First-principles data

When InGaN2 [P3m1] (-1.2% biaxial strain in the (0001) plane) is calculated with HSE06@PBE, the calculated lowest direct bandgap is 1.374 eV. Measurements on In0.5Ga0.5N (alloy, wurtzite, P63mc) find a band gap of 1.75 eV (film, 295 K, optical absorption).
We ran PBE0 on Li$_2$CN$_2$ [No. 139] (under an applied pressure of 6 GPa) and found that its calculated lowest direct bandgap is 5.819 eV.
We ran PBEsol0 on K2PdBr4 [P4/mmm] and found that its calculated lowest direct bandgap is 3.179 eV. As measured, it has an optical gap of 1.82 eV (single crystal, 8 K, optical absorption).
When zinc-blende BN (under biaxial strain of +3% in the (001) plane) is calculated with HSE06@PBE, the calculated lowest direct bandgap is 9.919 eV. In experiments on BN (hexagonal (h-BN), P63/mmc), the smallest direct gap is 6.45 eV (film, doped, 300 K, photocurrent excitation spectroscopy).
When rock-salt SrSe [Fm-3m] (+3% biaxial strain in the (001) plane, other dimensions held) is calculated with GW (G0W0 from PBE), the calculated lowest direct bandgap is 4.094 eV. Experiment gives unstrained SrSe (NaCl structure, Fm-3m) a smallest direct gap of 4.47 eV (2 K, at X).
When MgZnO2 [P3m1] (+1.5% biaxial strain in the (0001) plane) is calculated with HSE06@PBE, the calculated lowest direct bandgap is 3.577 eV. As measured, MgZnO2 (alloy, P63mc) has a band gap of 4.5 eV (film).
We ran vdW-DF-cx on ScInN$_2$ [No. 160] (under an applied pressure of 2.5 GPa) and found that its calculated lowest direct bandgap is 1.443 eV.
When zinc-blende GaP [No. 216] is calculated with WC, the calculated lowest direct bandgap is 1.761 eV. Experimentally, it has a smallest direct gap of 2.9 eV (sphalerite).